Simulation summary

In2Al3As2Sb3 (space group Cm, #8), neutral As-on-In antisite defect (next to 4 Sb), 30-atom supercell / HSE06@PBE / calculated largest energy gap near the Fermi level 1.081 eV / calculated ε(lowest unoccupied) − ε(highest occupied) 1.081 eV
CuInO2 (space group C2/m, #12), Cd-for-Cu substitution, +0.75% biaxial strain in the (11-20) plane, 1/9 doping / r2SCAN meta-GGA / calculated largest energy gap near the Fermi level 0.517 eV / calculated ε(lowest unoccupied) − ε(highest occupied) 0.000 eV
4H-SiC, neutral C monovacancy (site 2 of 2), 32-atom supercell / GGA-PBEsol / calculated largest energy gap near the Fermi level 0.569 eV / calculated ε(lowest unoccupied) − ε(highest occupied) 0.000 eV [expt.: undoped SiC (4H, P63mc): band gap = 3.2 eV (300 K)]
HgZn4S3Se2 (space group Cm, #8) / r2SCAN meta-GGA / calculated largest energy gap near the Fermi level 0.719 eV / calculated ε(lowest unoccupied) − ε(highest occupied) 0.719 eV
double perovskite Ba2NiMoO6, neutral Ba monovacancy, 30-atom supercell / GGA-PBE (remark: doubtful) / calculated largest energy gap near the Fermi level 0.258 eV
alpha-cristobalite SiO2 (space group P41212) / mBJ / calculated largest energy gap near the Fermi level 8.665 eV / calculated ε(lowest unoccupied) − ε(highest occupied) 8.665 eV [expt.: SiO2 (amorphous, fused silica): band gap = 9.0 eV (298 K)]
La3YO6 (space group P3m1, #156), As-for-O substitution (site 4 of 6), site fraction 1/18 / DFT-LDA / calculated largest energy gap near the Fermi level 2.248 eV / calculated ε(lowest unoccupied) − ε(highest occupied) 0.000 eV
InAlPAs (space group R3m, #160), neutral As-on-In antisite defect, 28-atom supercell / HSE06@PBE / calculated largest energy gap near the Fermi level 1.085 eV / calculated ε(lowest unoccupied) − ε(highest occupied) 1.085 eV
SnSi5C6 (space group Cm, #8) / HSE06 hybrid DFT / calculated largest energy gap near the Fermi level 2.893 eV / calculated ε(lowest unoccupied) − ε(highest occupied) 2.893 eV
BAs (space group I-4m2), under -0.8% of biaxial strain in the (001) plane / PBE0 / calculated largest energy gap near the Fermi level 2.486 eV / calculated ε(lowest unoccupied) − ε(highest occupied) 2.486 eV [expt.: unstrained BAs (F-43m): band gap = 1.8 eV (approximate value)]
Al2PAs (space group Cm, #8), Cd-for-Al substitution (site 5 of 6), Cd doping level: 16.7% / mBJ / calculated largest energy gap near the Fermi level 1.465 eV / calculated ε(lowest unoccupied) − ε(highest occupied) 0.000 eV
BaSrTi2O6 (space group R3m, #160) / PBE0 / calculated largest energy gap near the Fermi level 4.374 eV / calculated ε(lowest unoccupied) − ε(highest occupied) 4.374 eV [expt.: Ba0.5Sr0.5TiO3 (alloy, Pm-3m): optical gap = 3.96 eV (film)]
WS2 (space group P63/mmc, #194), Ga-for-W substitution, Ga doping level: 12.5% / HSE06 hybrid DFT (remark: doubtful) / calculated largest energy gap near the Fermi level 0.648 eV / total spin moment per cell 0.500 μB / highest spin moment of any atom 0.106 μB [expt.: undoped WS2 (P63/mmc): band gap = 1.4 eV (indirect, bulk)]
Ga5AlN6 (space group P31m) / HSEsol / calculated largest energy gap near the Fermi level 3.325 eV / calculated ε(lowest unoccupied) − ε(highest occupied) 3.325 eV
Y2O2Se (space group P-3m1, #164) / HSEsol / calculated largest energy gap near the Fermi level 3.087 eV / calculated ε(lowest unoccupied) − ε(highest occupied) 3.087 eV
AlGaN2 (space group P-4m2, #115), neutral Ga monovacancy, 32-atom supercell / r2SCAN0 (remark: doubtful: the cell, or its vacuum, may be too small for this result) / calculated largest energy gap near the Fermi level 2.121 eV / calculated ε(lowest unoccupied) − ε(highest occupied) 2.121 eV / total spin moment per cell 1 μB / highest spin moment of any atom 0.384 μB
Sr2ZrTiO6 (space group I4/m, #87) / PBEsol0 / calculated largest energy gap near the Fermi level 4.839 eV / calculated ε(lowest unoccupied) − ε(highest occupied) 4.839 eV
W2S3Se (space group P3m1), Sb substituting for Se (site 1 of 2), 1 in 6 / PBE+D3(BJ) (remark: doubtful: the moment doesn't fit the electron count, so bands are partly filled on this k-mesh) / calculated largest energy gap near the Fermi level 0.669 eV / calculated ε(lowest unoccupied) − ε(highest occupied) 0.000 eV
Zn5C2Te (space group P31m, #157), -2% biaxial strain in the (0001) plane, indexed on the ordered cell / LAK / calculated largest energy gap near the Fermi level 0.597 eV / calculated ε(lowest unoccupied) − ε(highest occupied) 0.597 eV
ScGaAl6N8 (space group C2/m), neutral N vacancy (next to 4 Al, 1 Ga and 1 Sc), 48-atom cell / GGA-PBEsol / calculated largest energy gap near the Fermi level 1.841 eV / calculated ε(lowest unoccupied) − ε(highest occupied) 0.000 eV
vacancy-ordered double perovskite Cs2TeCl6 (space group Fm-3m, #225), Ba-for-Cs substitution, site fraction 1/8 / GGA-PBE / calculated largest energy gap near the Fermi level 2.587 eV / calculated ε(lowest unoccupied) − ε(highest occupied) 0.000 eV [expt.: undoped Cs2TeCl6 (Fm-3m): optical gap = 3.15 eV (powder, 300 K, UV-vis absorption)]
Al4PAs3 (space group Pmm2), Te substituting for As (site 2 of 2), 1 in 12 / GGA-PBE / calculated largest energy gap near the Fermi level 1.331 eV / calculated ε(lowest unoccupied) − ε(highest occupied) 0.000 eV
CsFeS2 (space group Imm2, #44), neutral O at an interstitial site, 32-atom supercell / PBE0 / calculated largest energy gap near the Fermi level 2.954 eV / calculated ε(lowest unoccupied) − ε(highest occupied) 2.954 eV / total spin moment per cell 0.000 μB / highest spin moment of any atom 3.573 μB
Sc3YAl2N6 (space group Cm), C substituting for N (site 6 of 6), 5.56% C / r2SCAN meta-GGA / calculated largest energy gap near the Fermi level 1.302 eV / calculated ε(lowest unoccupied) − ε(highest occupied) 0.856 eV